* B2Al4N5As [P3m1]: PET-OMAD-S (machine-learned potential) (remark: without LO-TO splitting) ω_max(Γ) 1091 1/cm
* monoclinic CdTi5 [P2/m]: optB88-vdW electronic density of states near the Fermi level (within about 0.4 eV) 1.437 states/eV per atom
* rhombohedral PtTe [R-3m]: rVV10 volume 24.4 Å^3/atom [experiment: volume 22.65 Å³/atom (diffraction)]
* Y2AuO2 [I4/mmm]: HSE06 minimum optical phonon frequency ω_min at the Γ point (imaginary modes negative) 50.43 1/cm
* hexagonal LiTe2V [P63/mmc], +1% biaxial strain in the (0001) plane: GGA-PBEsol (remark: without LO-TO splitting) ω_max(Γ) 340 1/cm
* LaRhAs [I41md]: HISS volume 21.7 Å^3/atom [experiment: volume 21.84 Å³/atom (diffraction)]
* hexagonal C6N6O3 [P63/m], at 4 GPa: r2SCAN+D3(BJ) a-axis lattice constant 8.619 angstrom, cell length c 5.068 angstrom, density ρ 2.079 g/cm3, average nearest-neighbor distance ⟨dNN⟩ 1.199 angstrom, min. O–1NN distance 1.227 angstrom, longest O–X distance (X = first-shell neighbor) 1.227 angstrom
* tetragonal ordered Ga0.5Al0.5P [I-42d]: BLYP volume 21.7 Å^3/atom
* hexagonal Au2Nb [P6/mmm]: MS-PBEl electronic density of states near the Fermi level (within about 0.2 eV) 0.301 states/eV per atom, Fermi-surface average of vF 6.651 10⁵ m/s
* Mg2SeTe [I-42d], +1.5% biaxial strain in the (100) plane, other dimensions held: GGA-PBEsol computed lowest direct bandgap 2.140 eV
* Ga2TeS [P63mc], at 3 GPa: HSE06+D3 volume 24.2 Å^3/atom
* LaInSeS [Pm]: HSE06 mean bond length between the In site and its 3 nearest neighbours 2.692 angstrom
* monoclinic C2NbTa2V [Pm]: rev-vdW-DF2 (remark: doubtful: it includes the strain energy of another functional's geometry) formation enthalpy -0.54 eV per atom
* orthorhombic ordered PbGe0.5Si0.5 [I212121]: r²SCAN volume 30.4 Å^3/atom
* tetragonal Ag2Se4W [I-42m]: r2SCAN+rVV10 a-axis lattice constant 5.991 angstrom, cell length c 10.38 angstrom, density ρ 6.379 g/cm3, average nearest-neighbor distance ⟨dNN⟩ 2.439 angstrom
* orthorhombic Al2In2Sb5Tl [Imm2], at 3 GPa: GGA-PBEsol minimum optical phonon frequency ω_min at the Γ point (imaginary modes negative) 12.05 1/cm
* trigonal InPd9Sn2 [P-3m1]: rev-vdW-DF2 (remark: doubtful: it includes the strain energy of another functional's geometry) formation enthalpy -0.36 eV per atom
* cubic AuNTi3 [Pm-3m], +2% biaxial strain in the (001) plane: r²SCAN minimum optical phonon frequency ω_min at the Γ point (imaginary modes negative) 125.0 1/cm
* awaruite (FeNi3): HSE06 electronic density of states near the Fermi level (within about 0.2 eV) 0.171 states/eV per atom, spin polarisation near the Fermi level 29.39 %, maximum site-projected spin moment 3.569 Bohr magnetons [experiment: ordered moment 2.97 μB (Cu3Au type, for Fe, ordered, neutron diffraction)]
* monoclinic arsenic telluride: rVV10 (remark: without LO-TO splitting) ω_max(Γ) 181 1/cm [experiment: highest zone-centre phonon 200 cm⁻¹ (alpha, monoclinic, powder, 300 K, Raman spectroscopy)]
* tetragonal AgAu [P4/nmm]: HSE06 (remark: doubtful: it includes the strain energy of another functional's geometry) formation enthalpy -0.03 eV per atom [experiment: Ag0.5Au0.5 (alloy, Fm-3m): formation enthalpy -0.95 kcal/mol (solid solution)]
* orthorhombic BrCl2F4IK4 [Amm2], -3% biaxial strain in the (001) plane: PET-OMAD-S (machine-learned potential) E_strain 4.361 meV per atom, mean in-plane stress (negative in compression) -0.859 GPa
* Na2Cu2ZrO4 [C2/m]: SevenNet-0 (machine-learned potential) volume 13.5 Å^3/atom
* cubic NbRu2Ti [Fm-3m]: GGA-PBEsol a-axis lattice constant 6.187 angstrom, density ρ 9.618 g/cm3, average nearest-neighbor distance ⟨dNN⟩ 2.679 angstrom
* MgTiO3 [C2/m]: GGA-PBEsol formation enthalpy -2.96 eV per atom [experiment: MgTiO3 (R-3): formation enthalpy -1572.6 kJ/mol (298.15 K, solution calorimetry)]
* trigonal Hf3S3SeTe2 [P31m], +2.25% shear strain between [11-20] and [0001]: r2SCAN+D3(BJ) computed lowest direct bandgap 1.218 eV
* trigonal C2SiZr [P3m1]: GGA-PBEsol (remark: doubtful) electron band mass 0.24 m0
* orthorhombic Ge2HfNbTa2 [Cmcm], at 10 GPa: PET-MAD-S 1.6 (machine-learned potential) volume 16.7 Å^3/atom
* tetragonal Ni2Si2Sr [I4/mmm], -3.6% biaxial strain in the (001) plane: r²SCAN electronic density of states near the Fermi level (within about 0.2 eV) 0.556 states/eV per atom, E_strain 23.79 meV per atom, mean in-plane stress (negative in compression) -6.016 GPa
* tetragonal Ni2Si2Ta [I4/mmm]: HSE06 computed electronic band gap 0.00 eV
* monoclinic AgSn [P21/m]: r²SCAN minimum optical phonon frequency ω_min at the Γ point (imaginary modes negative) 41.68 1/cm
* trigonal HMgPRa [P3m1], +0.5% biaxial strain in the (0001) plane: GGA-PBEsol (remark: without LO-TO splitting) ω_max(Γ) 928 1/cm